Calculated properties

Compound  Space group  Method  Volume at 300 K with vibrations by r2SCAN [Å³ per atom]  experiment
BaCu2SnSe4  Ama2  r2SCAN, at 300 K with vibrations  27.10  volume 26.37 Å³/atom (298 K, diffraction)
LaYAl₄  F-43m, #216  r2SCAN, at 300 K with vibrations  21.63  -
GaSiP  Imm2  r2SCAN+rVV10, at 300 K with vibrations  20.19  -
LaNiP  P6₃/mmc, #194  r2SCAN, at 300 K with vibrations  19.37  -
ordered Sr₀.₂₅Ca₀.₇₅O  R-3m, #166  r2SCAN, at 300 K with vibrations  14.81  -
Sc4Sb3Te  Cmmm  r2SCAN+rVV10, at 300 K with vibrations  25.42  -
Pd₂Zn  Pnma, #62  r2SCAN, at 300 K with vibrations  14.52  -
FeN  F-43m, #216  r2SCAN, at 300 K with vibrations  11.00  volume 9.99 Å³/atom (diffraction)